Formula & Space group & System & experiment & Functional & Remark & Result \\
\hline
orthorhombic divanadium carbide & - & - & volume 10.99 Å³/atom (diffraction) & r2SCAN meta-GGA & - & volume 11 Å³ per atom \\
MgZn4InGaO8 & R3m & - & - & r²SCAN, averaged at 300 K, over all directions & - & average hole effective mass 2.01 m₀ \\
BiTlSe4 & #125 & - & - & r²SCAN+rVV10 & - & theoretical density 7.34 g/cc; energy above the lowest-energy combination of other phases 51 meV/atom; cohesion energy 2.89 eV/atom \\
MgCoCrO4 & Imma & temperature: 300 & - & r²SCAN+U & - & relative weight of four-phonon processes in the scattering of heat-conducting phonons at 300 K (r2SCAN+U Boltzmann transport) 2.3 %; r2SCAN+U BTE phonon MFP at 50% thermal conductivity accumulation at 300 K 182.4 nm \\
NaKSb2Se4 & #1 & - & - & r²SCAN+rVV10 & - & magnetization M 0.0 μ_B/atom \\
TaP & P-6m2 & - & - & r2SCAN meta-GGA & - & formation energy from the elements -1.0 eV/atom \\
GaTl2Ge3SiBO12 & #82 & - & - & r2SCAN meta-GGA & - & formation energy from the elements -2.0 eV/atom \\
AgLiTe6 & #1 & - & - & r²SCAN+rVV10 & - & bulk elastic modulus 26 GPa \\
CrNbO4 & P-421m & - & - & r²SCAN+U & - & theoretical density 5.31 g/cc; energy above the lowest-energy combination of other phases -16 meV/atom \\
AlBeBS4 & #82 & - & - & DD-r²SCANH & - & bandgap difference (lowest direct − fundamental, DD-r2SCANH) 0.00 eV \\
ordered Sn0.5Si0.5O2 & #2 & - & - & r2SCAN meta-GGA & - & bulk elastic modulus 101 GPa \\
GaFe2As2 & #6 & double counting: fixed, bands: r2scan, kelvin: 600, wavelength: 5000 & - & r²SCAN+DMFT at 600 K with no U on the anions and a fixed double counting & - & band gap in the paramagnetic state (DMFT optics) 0.0 eV; R(5000 nm) from DMFT 79 %; DMFT absorption coefficient at 5000 nm 21.5 per μm; conductivity spectral weight from 0 to 0.5 eV in DMFT, normalised to its band-theory value 86 %; DMFT solar absorptance of a flat surface 44 %; DMFT luminous transmittance of a 10 nm thick metallic film 30 % \\
Ti2GeO6 & #58 & (310) surface & - & r2SCAN meta-GGA & - & VBM depth below vacuum 7.9 eV \\
zirconium monosilicide (ZrSi) & #225 & - & ZrSi (phase not stated): formation enthalpy -147.8 kJ/mol, or -0.7659 eV/atom & r2SCAN meta-GGA & - & formation energy from the elements -0.7 eV/atom \\
AlFe4CuS8 & #160 & - & - & r2SCAN meta-GGA & the magnetic order is undecided & largest atomic magnetic moment 3.56 Bohr magnetons; saturation magnetic polarisation Js 0.00 T; magnitude of the spin polarisation P at the Fermi energy 0.00 % \\
lutetium pyrosilicate (Lu2Si2O7) & #92 & - & Lu2Si2O7 (thortveitite type, monoclinic, C2/m): density 6.23 g/cm³ & r2SCAN meta-GGA & - & theoretical density 6.70 g/cc; energy above the lowest-energy combination of other phases 9 meV/atom; cohesion energy 6.92 eV/atom \\